First-principles data

Q: What does LDA (VWN) give for SrCuCo2F8 in Cmmm?
A: The computed energy gap is 0.00 eV.

Task: estimate the HSE12+SOC result for a (100) film of MgScHf (about 8 Å thick, with Zn for the outermost Mg).
Answer: computed energy gap 0.00 eV

Task: estimate the PBEsol result for ordered Mg0.5Cd0.25Zn0.25O (11-20) in P3m1 (5.0 Å film).
Answer: computed energy gap 1.71 eV

Q: What does HSE06 give for AgLuTe2 in P-3m1?
A: The computed energy gap is 1.36 eV.

Q: What does GW (G₀W₀@r2SCAN) give for ZnTa2O6 in P42/mnm?
A: The computed energy gap is 4.41 eV.
In experiments on ZnTa2O6 (Pbcn), the band gap is 4.36 eV.

Q: What does HSEsol give for the (001) surface of Pt4Cu5Al in P-1 (11.5 Å film)?
A: The computed energy gap is 0.00 eV.

Q: What does HSE06 give for AcLi2BS4 (100) in I-42m (6.3 Å film)?
A: The computed energy gap is 2.91 eV.

Task: estimate the HSE06 result for Mo8Ta3 (100) in C2/m (11.3 Å film).
Answer: computed energy gap 0.00 eV

Task: estimate the HSE06 result for a thin (100)-oriented layer of InZnZr2 (about 11 Å thick ({110} on the underlying tetragonal axes)).
Answer: computed energy gap 0.00 eV

Task: estimate the HISS result for SnPbSe2 (001) in Cmmm (15.1 Å film).
Answer: computed energy gap 0.78 eV

Task: estimate the HSE06 result for InTi2N (11-20) in R3m (7.6 Å film).
Answer: computed energy gap 0.00 eV
Measurements on bulk InTi2N (Cr2AlC type, P63/mmc) find a band gap of 0 eV (a metal, no gap).

Q: What does HSE12s give for a (001) film of YSc2Te4 (about 13 Å thick (on the ordered crystal's own axes), with S for the outermost Te)?
A: The computed energy gap is 0.00 eV.

Q: What does LDA give for InLiRu4Nb2 in P4/mmm?
A: The computed energy gap is 0.00 eV.

Q: What does PBEsol give for GaPd2La in P6_3/mmc?
A: The computed energy gap is 0.00 eV.

Q: What does HISS give for Ga3ZnLa in P2_1/m?
A: The computed energy gap is 0.00 eV.

Q: What does HISS give for an atomically thin sheet of rhombohedral chromium triiodide (2 layers)?
A: The computed energy gap is 2.03 eV.
In the lab, CrI3 (R-3) shows an optical gap of 1.51 eV (film, 2 layers, 10 K, transmission absorption spectroscopy).